hcp copper, +2.4% biaxial strain in the (11-20) plane; PBE (remark: doubtful); energy relative to the unstrained cell 9.100 meV/atom
rhombohedral AlGa₃O₆ (R3); LDA; computed band gap 3.3 eV; vs observed: Al0.5Ga1.5O3 (alloy, monoclinic beta, C2/m): band gap 5.15 eV (film, XPS energy loss onset)
MgSO4 (Cmcm), -1.5% uniaxial strain along [010]; SCAN; mean electron mass 0.49 m_e
trigonal CoZnO₂ (P3m1), -0.75% biaxial strain in the (0001) plane; PBE (remark: not the ground state); strain normal to the (0001) plane 0.716 %
cubic aluminum nitride (F4̄3m), +1% biaxial strain in the (111) plane; PW91; computed band gap 3.3 eV; vs observed: unstrained AlN (zincblende, F-43m): band gap 5.4 eV (0 K)
monoclinic Hg₂SeTe (P2); r2SCAN+rVV10; computed smallest direct gap 0.718 eV
monoclinic Pb₃Sn₂TiO₉ (Pm), +1.6% biaxial strain in the (001) plane; SCAN; mean electron mass 0.49 m_e
tetragonal CaCdO₂ (P4/mmm); PBEsol; density 5.814 g/cm³; mean distance to the nearest neighbour 2.358 Å; lattice constant a 3.343 Å; lattice constant c 4.716 Å; mean distance from the Ca site to its 6 nearest neighbours 2.362 Å
orthorhombic TiGeSi₂O₈ (Immm), -2% biaxial strain in the (100) plane; PBEsol; volume 9 Å³/atom
rhombohedral InGa₄AsSb₄ (R3m), -2% biaxial strain in the (0001) plane; PET-OMat-S (machine-learned potential); energy relative to the unstrained cell 7.256 meV/atom; mean in-plane stress, positive in tension -2.000 GPa
trigonal cadmium sulfide (P3m1), +1.5% biaxial strain in the (0001) plane; PBEsol; hole mass (harmonic mean over directions) 0.292 m_e; energy relative to the unstrained cell 3.049 meV/atom; mean in-plane stress, positive in tension 1.468 GPa; vs observed: unstrained CdS (phase not stated): hole mass 0.8 m_e (weighted average)
trigonal Mg₂Hg₂Se₃Te (P3m1); PET-MAD-S 1.6 (machine-learned potential); shear modulus (Hill average) 13.48 GPa; Young's modulus (Hill average) 36.69 GPa; elastic constant C11 63.56 GPa; elastic constant C12 36.82 GPa; elastic constant C13 29.74 GPa; elastic constant C33 76.11 GPa
rhombohedral Ga₂PSb (R3̄m); rev-vdW-DF2; density of states within about 0.2 eV of the Fermi level 0.448 states/eV per atom; mean Fermi velocity 9.069 10⁵ m/s
rhombohedral TiCuNi₂ (R3m); PET-OMat-S (machine-learned potential); elastic constant C44 39.93 GPa; Poisson's ratio (Hill average) 0.377; longitudinal speed of sound in a polycrystal 5.143 km/s; transverse speed of sound in a polycrystal 2.285 km/s; elastic Debye temperature 332.1 K
AgP3 (Pm-3m); MACE-MPA-0 (machine-learned potential); energy of formation 0.7 eV/atom; vs observed: AgP3 (phase not stated): formation enthalpy -16.6 kcal/mol (298 K)
Pb2SSe (P4/mmm); PBE; volume 29 Å³/atom
D022-TiGa₃ (I4/mmm), -0.8% biaxial strain in the (100) plane; PBEsol; density of states within about 0.2 eV of the Fermi level 0.357 states/eV per atom; mean Fermi velocity 5.490 10⁵ m/s; energy relative to the unstrained cell 1.712 meV/atom
rock-salt lead telluride, +2.4% uniaxial strain along [001]; GFN1-xTB (tight binding); volume 31 Å³/atom; vs observed: unstrained PbTe (Fm-3m): volume 33.90 Å³/atom (diffraction)
tetragonal SnSiGe₂ (P4̄m2), -3% uniaxial strain along [100], other dimensions held; PBE; energy relative to the unstrained cell 8.416 meV/atom; uniaxial stress, positive in tension -3.510 GPa
cubic CaTaO₃ (Pm3̄m), on the lattice of SrTaO3; MACE-MPA-0 (machine-learned potential); bulk modulus 163 GPa
Y2HfTiO7 (Cm); r²SCAN (remark: doubtful: it includes the strain energy of another functional's geometry); energy of formation -3.7 eV/atom
rhombohedral CoNi₃Si₄ (R3), +3% biaxial strain in the (0001) plane; GFN1-xTB (tight binding) (remark: doubtful: it relaxed to a cell whose proportions differ from the given one's by over 8%); mean in-plane stress, positive in tension 0.552 GPa
trigonal Mo₃Re₇ (P3m1), at 5 GPa; PBEsol; volume 15 Å³/atom
orthorhombic MgZnO₂ (Ima2), +2.25% uniaxial strain along [010]; HSE06@PBE; computed band gap 3.5 eV; vs observed: Mg0.5Zn0.5O (alloy): band gap 4.5 eV (film)